Calculated properties

Crystal	Space group	System	Functional	Remark	Result	experiment
defect chalcopyrite mercury gallium selenide	-	(110)-plane biaxial strain: -1%	WC	-	computed smallest valence-to-conduction band gap at the same k-point 1.022 eV	unstrained HgGa2Se4 (thiogallate, I-4): smallest direct gap = 1.95 eV (300 K, optical)
CsCl-type RhAl	-	cell parameters taken from MnRh	r2SCAN+rVV10	-	isotropic Poisson ratio (VRH) 0.280; aggregate compressional wave velocity V_P 6.205 km/s; polycrystalline shear wave velocity 3.429 km/s; θ_D^el 475.1 K	-
ScGa₂AlO₆ (scandium gallium aluminum oxide)	Cm	ε_biax = +1.5% in the (100) plane, all other strains zero	PBE	-	strain energy E_s 2.703 meV per atom; average in-plane stress (σ_xx + σ_yy)/2 (tensile > 0) 2.032 GPa	-
TaNb3P4	Cc	Cc order with 50% unlike pairs	PBE+rVV10L	doubtful: it includes the strain energy of another functional's geometry	energy relative to the C2 ordering 0.137 meV per atom	-
MnP-type nickel germanide	-	-	LDA	-	d_max from Ni to its first coordination shell 2.761 angstrom	-
CsCl-type cobalt aluminide	-	-	EAM (force field)	-	bulk elastic modulus 131 GPa	bulk modulus = 162 GPa
In₂GaAlO₄ (indium gallium aluminum oxide)	P3̄1m	-	PBE	-	atomic volume 12.7 Å³ per atom	-
rock salt indium phosphide	-	cell parameters taken from InAs	PBEsol	without LO-TO splitting	highest-frequency Γ mode without LO–TO splitting 109 cm⁻¹	unstrained InP (zinc blende (B3), F-43m): highest zone-centre phonon = 306.9 cm⁻¹ (confocal micro-Raman)
Li₂BiVO₆ (lithium bismuth vanadium oxide)	P4/m	-	r2SCAN	doubtful	density of electronic states g(E) within roughly 0.2 eV on either side of the Fermi level 0.064 states/eV per atom	-
In₂Ga₂AlN₅ (indium gallium aluminum nitride)	C222₁	uniaxial strain ε = +0.5% along [010]	PBE	-	d_max from N to its first coordination shell 2.163 angstrom; average strain perpendicular to the loading direction -0.185 %	-
Pb₂SnNb₃O₉ (lead tin niobium oxide)	P3̄m1	-	SevenNet-0 (machine-learned potential)	without LO-TO splitting	highest-frequency Γ mode without LO–TO splitting 618 cm⁻¹	-
CaHgAsI	Pmm2	-	PBE	-	m_e* 0.27 mₑ	-
Al₃Y₂BN₆	Cm	external pressure of 6 GPa	PBE	-	unit-cell parameter a 12.07 angstrom; unit-cell edge length b 3.123 angstrom; c lattice constant 7.561 angstrom; crystal density 4.125 g cm⁻³; mean NN distance 1.824 angstrom; minimum distance from Al to its nearest neighbors 1.831 angstrom	-
BaSrTi₂O₆ (BST50)	Pm	(001)-plane biaxial strain: +2.4%	r2SCAN	-	computed smallest valence-to-conduction band gap at the same k-point 2.692 eV	BaSrTi2O6 (alloy, Pm-3m): smallest direct gap = 3.96 eV (film, optical transmittance)
InSc₂AlN₄ (indium scandium aluminum nitride)	P4̄m2	-	GLLB-SC	-	computed smallest valence-to-conduction band gap at the same k-point 3.197 eV	-
V-Rh-Ga compound V₆Rh₇Ga₁₆	Fm3̄m	-	PBE	-	atomic volume 15.4 Å³ per atom	-
LiBiSn₂O₆ (lithium bismuth tin oxide)	P4/mmm	-	SevenNet-0+D3(BJ) (machine-learned potential)	without LO-TO splitting	highest-frequency Γ mode without LO–TO splitting 812 cm⁻¹	-
TaWS3Se	P3m1	-	vdW-DF-C09	-	density of electronic states g(E) within roughly 0.2 eV on either side of the Fermi level 0.405 states/eV per atom	-
In₂O₃ (indium oxide)	Pnma	-	revPBE	doubtful: the gap is so narrow that the bands may be crossed or inverted	computed smallest valence-to-conduction band gap at the same k-point 0.110 eV	In2O3 (cubic, Ia-3): band gap = 2.8 eV
BaPbHf2O6	P4/mmm	-	MACE-MPA-0 (machine-learned potential)	-	Voigt–Reuss–Hill shear modulus 90.05 GPa; isotropic Young's modulus in the Voigt–Reuss–Hill (VRH) scheme 229.2 GPa; elastic constant C11 308.9 GPa; elastic constant C12 101.7 GPa; elastic constant C13 96.03 GPa; elastic constant C33 309.0 GPa	-
BiSb₃Te₆	-	ultrathin sheet	GLLB-SC	-	computed smallest valence-to-conduction band gap at the same k-point 1.532 eV	-
SnSi₂O₆	C2	external pressure of 8 GPa	rigid-ion Morse (force field)	-	atomic volume 11.2 Å³ per atom	-
ScGaSb2	P3m1	-	LDA	-	elastic constant C11 65.14 GPa; elastic constant C12 33.01 GPa; elastic constant C13 40.10 GPa; elastic constant C33 90.46 GPa; elastic constant C44 0.01 GPa	-
RuTiCN	R3m	-	PBEsol	-	density of electronic states g(E) within roughly 0.2 eV on either side of the Fermi level 0.680 states/eV per atom; Fermi-surface average of v_F 2.373 10⁵ m/s	-
WO₃ (tungsten trioxide)	P4/nmm	(001)-plane biaxial strain: -2%	r2SCAN	without LO-TO splitting	highest-frequency Γ mode without LO–TO splitting 1120 cm⁻¹	-
MoSeTe	P6₃mc	-	PBE+D3(BJ)	-	bulk elastic modulus 53 GPa	-
GdTiGe (gadolinium titanium germanide)	I4/mmm	(001)-plane biaxial strain: -3%	r2SCAN	-	density of electronic states g(E) within roughly 0.2 eV on either side of the Fermi level 0.352 states/eV per atom; spin polarization near the Fermi level 20.16 %; maximum atom-resolved spin moment 7.047 μB	-
ZrSiC₂	P3m1	(0001)-plane biaxial strain: +1%	PBE	-	atomic volume 13.6 Å³ per atom	-
GeSb (germanium antimonide)	Pm3̄m	-	PBE	-	formation enthalpy 0.29 eV/atom	-
KNaLi2Se2	P4mm	-	PBE+D3(BJ)	-	lowest optical phonon frequency at Γ (imaginary shown as negative) 95.74 cm⁻¹; one-third of the trace of the high-frequency dielectric tensor 4.316; orientationally averaged refractive index in the long-wavelength limit 2.078; extraordinary minus ordinary refractive index -0.031	-
ZrTaNb₂N₄ (zirconium tantalum niobium nitride)	R3̄m	-	LDA	-	density of electronic states g(E) within roughly 0.2 eV on either side of the Fermi level 0.394 states/eV per atom	-
Ba₂ZrHfO₆ (barium zirconium hafnium oxide)	P4/mmm	cell parameters taken from Pb₂ZrHfO₆	HSE06@PBE	-	computed E_gap 5.17 eV	-